MgCdCu2O4 (space group P4mm), at 7.5 GPa by r2SCAN+rVV10 -> volume per atom 11 Å3/atom
MoCrC2 (space group P63/mmc), +1% biaxial strain in the (0001) plane by PET-OMat-S (machine-learned potential) -> volume per atom 10 Å3/atom
trigonal ordered Ga0.5Al0.5Se0.75S0.25 (space group P3m1), at 6 GPa by LDA -> volume per atom 20 Å3/atom
TaWSe4 (space group P-3m1), +1% biaxial strain in the (0001) plane by r2SCAN+D3(BJ) -> volume per atom 22 Å3/atom
tetragonal ordered Ge0.5Sn0.5Se0.25Te0.75 (space group P4/mmm) by PET-OMat-S (machine-learned potential) -> volume per atom 29 Å3/atom
tetragonal BaCdSb2 (space group I4/mmm) by PBE -> volume per atom 33 Å3/atom
LiCaSb (space group P4/nmm), +2% biaxial strain in the (001) plane by PET-OMat-S+D3(BJ) (machine-learned potential) -> volume per atom 24 Å3/atom
WC-type VN by PBEsol -> volume per atom 8 Å3/atom [measured: VN (Fm-3m): volume 8.77 Å³/atom (diffraction)]
tetragonal AlNbCo6 (space group P4/mmm) by PET-OMat-S (machine-learned potential) -> volume per atom 12 Å3/atom
tetragonal Sr2GaSbO6 (space group P4/mmm) by PBE -> volume per atom 13 Å3/atom
monoclinic ordered Ga0.5Al0.5P (space group Cm), -2.25% uniaxial strain along [010] by GFN1-xTB (tight binding) -> volume per atom 22 Å3/atom
hexagonal ScFeGe (space group P-62m) by PBEsol -> volume per atom 15 Å3/atom
tetragonal Ba4BiSb (space group I4mm) by AM05 -> volume per atom 42 Å3/atom
CuAu-I ordered InGaAs2 (space group P-4m2) by PET-OMat-S (machine-learned potential) -> volume per atom 27 Å3/atom
orthorhombic MgCoO2 (space group Pmn21), -1% biaxial strain in the (010) plane by PET-OMat-S (machine-learned potential) -> volume per atom 12 Å3/atom
B2NP (space group P3m1) by PET-OMAD-S (machine-learned potential) -> volume per atom 9 Å3/atom
EuDy2S4 (space group Pnma) by PBE+U -> volume per atom 25 Å3/atom
rutile WO2 by r2SCAN -> volume per atom 11 Å3/atom [measured: WO2 (P21/c): volume 11.09 Å³/atom (diffraction)]
trigonal WSiC2 (space group P3m1) by PET-OMat-S (machine-learned potential) -> volume per atom 12 Å3/atom
orthorhombic NbRu3O8 (space group Cmmm), at 2 GPa by PBEsol -> volume per atom 11 Å3/atom
ZnIn5 (space group R32), +1% biaxial strain in the (0001) plane by optB88-vdW -> volume per atom 27 Å3/atom
orthorhombic Ag5InSn2 (space group Pmm2), +0.8% biaxial strain in the (010) plane by PBE -> volume per atom 21 Å3/atom
cubic PdRh3 (space group Pm-3m) by PBE -> volume per atom 14 Å3/atom
GeSc2SeTe3 (space group Imm2), -1.5% biaxial strain in the (100) plane by PET-OMat-S (machine-learned potential) -> volume per atom 28 Å3/atom
hcp Lu by PBEsol -> volume per atom 28 Å3/atom [measured: volume 29.50 Å³/atom (diffraction)]
zinc-blende CdS (space group F-43m), -0.5% biaxial strain in the (001) plane by LDA -> volume per atom 24 Å3/atom [measured: unstrained CdS (F-43m): volume 24.81 Å³/atom (diffraction)]
monoclinic HfO2 (space group P21/c) by MACE-MPA-0+D3(BJ) (machine-learned potential) -> volume per atom 12 Å3/atom [measured: volume 11.53 Å³/atom (diffraction)]
cubic ordered K0.5Rb0.5Au (space group Fm-3m) by LDA -> volume per atom 28 Å3/atom
rhombohedral ordered Hf0.6Zr0.4O2 (space group R-3m), at 12 GPa by PBEsol -> volume per atom 10 Å3/atom
α-Sn (space group Fd-3m) by SCAN -> volume per atom 35 Å3/atom [measured: volume 34.19 Å³/atom (diffraction)]
orthorhombic ordered Zr0.75Ti0.25O2 (space group Pmm2) by LDA -> volume per atom 10 Å3/atom
orthorhombic LiAg3O2 (space group Ibam) by PET-OMAD-S+D3(BJ) (machine-learned potential) -> volume per atom 13 Å3/atom [measured: volume 14.10 Å³/atom (diffraction)]